First-principles data

Formula	Symmetry	System	Theory	Remark	Result	lab value
SrHfO$_3$	Imma, orthorhombic	-	DFT-PBE	-	energy relative to the I4/mcm structure -4.07 meV/atom	-
rock-salt ZnTe	-	in the unit cell of MnTe	DFT-PBEsol	-	density of states within about 0.2 eV of the Fermi level 0.479 states/eV per atom; mean Fermi velocity 6.858 10⁵ m/s	-
Y$_3$In$_2$AlN$_6$	P4mm, tetragonal	-	BLYP	doubtful	hole mass (harmonic mean over directions) 0.834 m_e	-
Sc5AlN6	C2/m	-	PET-OMat-S (machine-learned potential)	-	shear modulus (Hill average) 144.5 GPa; Young's modulus (Hill average) 348.8 GPa	-
LiHgB2C2	P-3m1	at 2 GPa	PBE+D3(BJ)	-	theoretical band gap 0.00 eV	-
Co$_2$PdNiGe$_4$	Pm, monoclinic	-	PET-OMat-S (machine-learned potential)	-	volume 14.2 Å³ per atom	-
HfC	P63/mmc	-	WC	-	density of states within about 0.2 eV of the Fermi level 0.087 states/eV per atom	-
InAl$_2$As$_3$	Imm2, orthorhombic	-	PET-OMAD-S (machine-learned potential)	-	volume 24.5 Å³ per atom	-
CdB$_4$Sn	Pmmm, orthorhombic	-	PET-MAD-S 1.6 (machine-learned potential)	doubtful: it relaxed to a cell whose proportions differ from the given one's by over 8%; without LO-TO splitting	highest zone-center phonon frequency 733 cm⁻¹	-
Fe$_2$P	Fm$\bar{3}$m, cubic	in the unit cell of Ir$_2$P	DFT-PBE	-	density of states within about 0.2 eV of the Fermi level 1.634 states/eV per atom; mean Fermi velocity 2.058 10⁵ m/s; spin polarisation near the Fermi level -66.02 %; largest spin moment on one atom 1.450 μB	unstrained Fe2P (P-62m): ordered moment 1.7 μB (single crystal, for Fe, 77 K, polarized neutron diffraction at liquid-nitrogen temperature)
LaLuAl2O6	I-42m	at 6 GPa	PW91	-	theoretical band gap 3.85 eV	-
Sr$_5$Bi$_3$	P6$_3$/mcm, hexagonal	uniaxial strain ∥ [11$\bar{2}$0]: -0.75%	PET-OMat-S (machine-learned potential)	-	energy relative to the unstrained cell 0.405 meV/atom; uniaxial stress, positive in tension -0.436 GPa	-
HfZrCo6B	P4mm	-	DFT-PBE	-	theoretical band gap 0.00 eV	-
In$_3$Li$_5$O$_4$	C2/m, monoclinic	-	MACE-MPA-0 (machine-learned potential)	doubtful: it relaxed to a cell whose proportions differ from the given one's by over 8%	volume 13.5 Å³ per atom	-
TiMo$_2$WTe$_8$	Pmm2, orthorhombic	-	rev-vdW-DF2	-	volume 25.6 Å³ per atom	-
HfSnO$_4$	Cmmm, orthorhombic	+0.8% isotropic strain within the (010) plane	HSE06@PBE	-	theoretical smallest direct gap 4.017 eV	-
Rb$_2$TeCl$_6$	Fm$\bar{3}$m, cubic	at 1 GPa	HSEsol	-	theoretical band gap 3.04 eV	Rb2TeCl6 (Fm-3m) at ambient pressure: optical gap 2.38 eV (300 K, diffuse reflectance)
NaInI4	P3m1	-	PBE+D3(BJ)	without LO-TO splitting	highest zone-center phonon frequency 157 cm⁻¹	-
Sn$_2$SSe$_3$	P$\bar{3}$m1, trigonal	+1% isotropic strain within the (0001) plane	PBE+D3(BJ)	-	mean electron effective mass 0.28 electron masses	-
ZnHgSeTe	R3m, rhombohedral	-	PET-OMat-S (machine-learned potential)	-	shear modulus (Hill average) 16.59 GPa; Young's modulus (Hill average) 43.83 GPa; elastic constant C11 64.08 GPa; elastic constant C12 27.94 GPa; elastic constant C13 26.53 GPa; elastic constant C33 78.71 GPa	-
FePdB$_2$	Amm2, orthorhombic	-	PET-OMat-S (machine-learned potential)	without LO-TO splitting	highest zone-center phonon frequency 722 cm⁻¹	-
NbMoN$_2$	P3m1, trigonal	under +2.25% shear between [1$\bar{1}$00] and [0001]	DFT-PBE	-	density of states within about 0.2 eV of the Fermi level 0.337 states/eV per atom; energy relative to the unstrained cell 3.735 meV/atom; shear stress 5.043 GPa	-
Si3Ge3N8	Pm	+1.2% biaxial strain in the (001) plane	DFT-PBE	-	hole mass (harmonic mean over directions) 1.229 m_e; mean in-plane stress, positive in tension 4.495 GPa	-
CdCl$_2$	R$\bar{3}$m, rhombohedral	-0.75% isotropic strain within the (0001) plane	r2SCAN+D3(BJ)	-	strain normal to the (0001) plane 0.748 %	-